Simulation summary

Calculations on a (100)-oriented tetragonal Li2TlAsS4 surface [I-42m] (16.5 Å thick film) with HSE06 yield an ionisation energy of 6.48 eV.
With PBEsol, we obtain for Sr6Ga9Al13Zn2 [P1] (close pair) a N(E) within ~0.4 eV of EF of 0.262 states/eV per atom and a binding energy Eb of the defect pair (negative for attraction) of -0.109 eV.
Calculations on triclinic Ga4Te5Se [P1] with PET-OMat-S+D3(BJ) (machine-learned potential) yield a formation energy of -0.32 eV atom⁻¹.
With vdW-DF, we obtain for trigonal RbAu3Se2 [P-3m1] an average volume per atom of 30.7 Å^3/atom. When RbAu3Se2 (P-3m1) is measured, the volume is 28.17 Å³/atom (diffraction).
With PBEsol, we obtain for a neutral Se antisite on the Ag site (Se_Ag) in monoclinic CsAgAu2Se2 [C2/m] (36 atoms/cell) (remark: doubtful) a total magnetic moment per cell of 0.392 μ_B and a maximum site-projected spin moment of 0.097 μ_B.
With PBEsol, we obtain for the (11-20) surface of NaLi4NBr2 [R-3m] (9.5 Å film) an EA of 2.23 eV.
Calculations on trigonal GaGeTe3 [P-31m] with r2SCAN+D3(BJ) yield a G_VRH of 14.62 GPa, a VRH Young's modulus of 37.37 GPa, an elastic stiffness c11 of 86.22 GPa, an elastic stiffness c12 of 32.69 GPa, an elastic stiffness c13 of 8.31 GPa and an elastic stiffness c33 of 28.78 GPa.
Calculations on a (10-10)-oriented rhombohedral Ru3PtGa4 surface [R-3m] (3.7 Å thick film) with HSE06 (remark: doubtful: it includes the strain energy of another functional's geometry) yield an E_surf of 2.10 J/m^2.